- HfNbOs2 (Fm-3m, No. 225): DFT-r2SCAN volume 16.5 Å³/atom
- Lu4B2O9 (P2_1/m, No. 11): DFT-r2SCAN electronic permittivity by r2SCAN 3.48
- cubic BN, compare: structure: RPBE volume in RPBE 6.05 Å³ per atom, formation energy in RPBE -1.006 eV per atom; vs measured: volume 5.91 Å³/atom (diffraction), formation enthalpy -266.8 kJ/mol (cubic (c-BN), 298 K, fluorine combustion calorimetry)
- CeMn2Ni3 (Cmmm, No. 65): DFT-r2SCAN energy of formation -0.25 eV/atom
- RbLi3TiS4 (P-43m, No. 215): r2SCANh volume 26.6 Å³/atom
- YTiGe (P4/nmm, No. 129): DFT-r2SCAN volume 21.1 Å³/atom; vs measured: volume 20.85 Å³/atom (diffraction)
- TlHf2TaO8 (P1, No. 1): DFT-r2SCAN net moment 0.00 μB/atom
- RhP3H6 (R-3c, No. 167): DFT-HSE06 calculated least direct gap 2.17 eV
- SrAgAs (P6_3/mmc, No. 194): HSEsol calculated least direct gap 0.40 eV, density 6.21 g/cm³, energy above competing phases -89 meV/atom
- LiScIn2Cl6 (Fm-3m, No. 225): DFT-HSE06 calculated band gap 4.19 eV
- MnNpF6 (R-3): r2SCAN+U volume 17.3 Å³/atom
- NaAl(SO4)2 (C2/m, No. 12): DFT-HSE06 calculated least direct gap 8.05 eV
- Zr2Co17 (R-3m, No. 166): DFT-r2SCAN net moment 1.45 μB/atom
- GaSiS (R-3m, No. 166): optB86b-vdW density 3.33 g/cm³
- MnCN2 (P6_3/mmc, No. 194): DFT-HSE06 calculated least direct gap 3.95 eV, density 3.39 g/cm³
- A15 V3Ga: DFT-PBEsol energy of formation -0.20 eV/atom
- Sn (Pm-3m): DFT-r2SCAN energy of formation 0.14 eV/atom; vs measured: Sn (grey, Fd-3m): formation enthalpy -2.1 kJ/mol (relative to white Sn)
- Na2O (P-62m, No. 189): DFT-r2SCAN density 2.70 g/cm³, energy above competing phases 73 meV/atom, cohesive energy 2.95 eV/atom; vs measured: Na2O (Fm-3m): density 2.36 g/cm³, cohesive energy 3.03 eV per atom (heats of formation)
- RbMo3O6S2 (C2/m, No. 12): DFT-r2SCAN largest atomic moment 1.26 μB, magnetisation 0.00 T, lead of parallel spins over the best other order -78 meV per magnetic atom
- BPH3F5 (P1): r2SCAN+D4 volume 10.7 Å³/atom
- tavorite-type Fe(SO4)F (C2/c, No. 15): DFT-r2SCAN volume 11.8 Å³/atom
- rhombohedral CrCl3: r2SCAN+rVV10 volume 22.1 Å³/atom; vs measured: CrCl3 (P3212): volume 22.60 Å³/atom (diffraction)
- Ca2Fe3O8 (C2/m, No. 12): DFT-r2SCAN volume 11.8 Å³/atom
- YBiOSe2 (P-3m1, No. 164): r2SCAN+rVV10 volume 23.1 Å³/atom